First-principles data

- Si4Ge3C (P-43m), P substituting for Ge, 1 in 24: DFT (LDA) average DOS within approximately ±0.4 eV of the Fermi level 0.118 states/eV per atom
- rhombohedral barium titanium oxide: DFT (PBEsol) lattice parameter along the a axis 5.658 Å, c-axis length 6.956 Å, ρ 6.024 g/cm³, mean nearest-neighbour (NN) spacing 2.061 Å, mean interatomic distance between barium and its 12 nearest neighbouring atoms 2.834 Å [measured: a = 5.655, c = 6.955 Å (diffraction); BaTiO3 (perovskite, P4mm): density = 6.02 g/cm³]
- hexagonal close-packed elemental silver: DFT (PBE) (remark: doubtful) average DOS within approximately ±0.4 eV of the Fermi level 0.275 states/eV per atom
- Li2TaNbO6 (Amm2): DFT (PBEsol) bulk modulus B 74 GPa
- PbSiC2 (R3m), In_{Pb} center, 1 in every 7, with -1% equibiaxial strain parallel to (0001) in the ordered crystal's frame: DFT (r2SCAN) (remark: doubtful: it includes the strain energy of another functional's geometry) substitution energy -0.87 eV
- TeSe (P4/mmm), (110) surface, 17.2 Å film: optB88-vdW surface energy 0.33 J/m²
- CoAu(110) surface (P4/mmm), film 5.9 angstroms in thickness: EAM (force field) surface energy 1.41 J/m²
- GeAsSe (Pnna), two-dimensional crystal, 1 ML: revPBE+D3(BJ) valence band maximum below the vacuum level 5.56 eV
- cubic tungstic oxide: CHGNet 0.3.0 (machine-learned potential) cell volume per atom 14.4 Å³ per atom [measured: WO3 (P21/c): volume = 13.24 Å³/atom (diffraction)]
- Si3CGe2 (P3m1): DFT (r2SCAN) average DOS within approximately ±0.4 eV of the Fermi level 0.114 states/eV per atom
- Ge5Sn7 (Cm): DFT (PBEsol) average DOS within approximately ±0.4 eV of the Fermi level 0.154 states/eV per atom
- Ti2GaSi (Pmc21), (010) surface, 15.3 Å film: DFT (PBEsol) average DOS within approximately ±0.2 eV of the Fermi level 0.944 states/eV per atom
- α-platinum(IV) oxide (P-3m1): DFT (LDA) computed direct band gap 1.810 eV
- BaFe2S3 (Cmcm), (110) surface, 20.3 Å film: DFT (PBE) (remark: doubtful) surface energy 0.32 J/m²
- AlIn3SbAs3 (R3m), Al_{In}× center, simulation box of 32 atoms: DFT (PBEsol) average outward breathing displacement of the defect's nearest neighbours -0.136 Å, largest displacement of a host atom 0.147 Å
- NbCo2 (I4_1/amd): DFT (PBEsol) average DOS within approximately ±0.4 eV of the Fermi level 1.580 states/eV per atom
- HfZrO4 (hafnium zirconate) (Pc), S_{O} center (site 4 of 4), substituted fraction x = 1/16: DFT (PBEsol) substitution energy 4.72 eV
- VMn (Pm-3m): DFT (PBE) lattice parameter along the a axis 2.878 Å, ρ 7.376 g/cm³, mean nearest-neighbour (NN) spacing 2.492 Å, min. internuclear distance 2.492 Å [measured: a = 2.904 Å (powder, X-ray Debye-Scherrer)]
- MoSi2-type Hf2Cu (I4/mmm), neutral Cu vacancy, 27-atom cell, Hf-rich: DFT (r2SCAN) E_form 0.88 eV
- Sm (samarium metal) (R-3m), (0001) facet, film 6.1 angstroms in thickness: MACE-MPA-0 (machine-learned potential) surface energy 0.72 J/m²
- theta-aluminium oxide(100) surface, film 5.7 angstroms in thickness: DFT (PBEsol) electron affinity 2.75 eV [measured: Al2O3 (phase not stated): electron affinity = 1 eV]
- CuAlSiSe4 (I-4), Se_{Si}× center, simulation box of 35 atoms: rev-vdW-DF2 computed largest eigenvalue gap in the neighborhood of the Fermi level 0.936 eV, computed HOMO-LUMO gap 0.936 eV
- Rb2Ca2AsSb (P4mm), +1.5% biaxial strain in the (001) plane: HSE06@PBE computed largest eigenvalue gap in the neighborhood of the Fermi level 2.041 eV, computed HOMO-LUMO gap 2.041 eV
- Ti2ZnSn (Pmmm), (110) surface, 7.1 Å film: DFT (r2SCAN) average DOS within approximately ±0.2 eV of the Fermi level 1.109 states/eV per atom